DFT results

crystal & space group & case & method & remark & result & measured \\
\hline
In$_{3}$NiSc$_{4}$ & P4/mmm & ferromagnetically ordered & WC & - & magnetization M 0.00 Bohr magnetons per atom & - \\
WVSTe3 & P3m1 & spins alternating (0001) planes & MGGAC & - & computed bandgap 0.00 eV & - \\
Cu$_{5}$PtCo & Cm & +2% (001) biaxial strain, out-of-plane dimension fixed & vdW-DF-cx & - & DOS near E$_{F}$ (about ±0.2 eV) 0.738 states/eV per atom; spin polarization near E$_{F}$ -55.59 %; highest spin magnetic moment among all atomic sites 1.591 μ_B & - \\
Zn$_{6}$AuRuSr$_{2}$ & C2/m & - & HSE & doubtful & DOS near E$_{F}$ (about ±0.2 eV) 0.281 states/eV per atom & - \\
NaH6PO6 & P212121 & - & SevenNet-0 (machine-learned potential) & - & cell volume per atom 9.9 Å³ per atom & volume = 9.77 Å³/atom (diffraction) \\
V$_{2}$CSb & P6$_{3}$/mmc & - & OFR2 & - & DOS near E$_{F}$ (about ±0.2 eV) 0.989 states/eV per atom & - \\
MgBe2Zn2S5 & R3m & -3% biaxial strain in the (10-10) plane & HSE & - & computed E$_{g}$ (direct) 4.090 eV; ΔE vs. the undeformed cell 17.09 meV per atom; avg. in-plane stress (+ = tension) -4.934 GPa & - \\
Ge4RuP4 & P1 & -2.25% uniaxial strain along [100] & B3LYP & - & computed bandgap 2.41 eV & - \\
AgIn$_{5}$SeS$_{7}$ & R3m & at the lattice parameters of Sc$_{5}$AgSeS$_{7}$ & HSE & - & computed bandgap 1.15 eV & - \\
Hf2TaW6 & C2/m & - & HSE12 & - & computed bandgap 0.00 eV & - \\
Ti4AlSn & P-6m2 & - & vdW-DF3-opt1 & - & DOS near E$_{F}$ (about ±0.2 eV) 1.061 states/eV per atom & - \\
Al$_{4}$IrNiLu$_{2}$ & Amm2 & under biaxial strain of +1.5% in the (010) plane & r²SCAN & - & cell length a 7.041 Å; cell parameter along the b axis 4.021 Å; c-axis lattice parameter 10.07 Å; density 8.253 g/cm^3; average nearest-neighbour interatomic distance 2.566 Å; shortest Ni–X distance (X in the first shell) 2.457 Å & - \\
NbFePb$_{2}$O$_{6}$ & Fm$\bar{3}$m & +1.6% strain applied along the [110] axis & MVS & not the ground state & magnetization M 0.50 Bohr magnetons per atom & - \\
C$_{2}$N$_{2}$O$_{6}$S$_{2}$ & C2/c & - & MACE-MPA-0+D3(BJ) (machine-learned potential) & doubtful: it relaxed to a cell whose proportions differ from the given one's by over 8% & formation enthalpy -0.79 eV atom⁻¹ & - \\
HfMg$_{4}$SiO$_{8}$ & P3m1 & - & r²SCAN & - & median of the energy distribution of optical transitions 11.18 eV & - \\
InAl2GaAs2Bi2 & Cm & - & GGA-PBEsol & - & formation enthalpy -0.07 eV atom⁻¹ & - \\